tetragonal InGaAlP3 [No. 107] | r2SCAN meta-GGA | atomic volume: 19 A^3/atom
ScNi2Pt2Au [Imm2] | PET-MAD-S 1.6 (machine-learned potential) | atomic volume: 15 A^3/atom
monoclinic perfluoromethane [No. 15], 8 GPa | DFT-LDA | atomic volume: 9 A^3/atom [expt.: CF4 (C2/c) at ambient pressure: volume 13.28 Å³/atom (diffraction)]
NiAuSn2 [P21/m] | HSE06 hybrid DFT | atomic volume: 19 A^3/atom
La3In3Se2S4 [P1] | PET-OMAD-S (machine-learned potential) | atomic volume: 28 A^3/atom
tetragonal TaRh2Al5 [No. 139], 6 GPa | HISS+SOC | atomic volume: 14 A^3/atom
orthorhombic TiMoPtSi3 [No. 38] | DFT (PBEsol) | atomic volume: 14 A^3/atom
orthorhombic MgCdTe2 [No. 38] | PET-OMAD-S (machine-learned potential) | atomic volume: 34 A^3/atom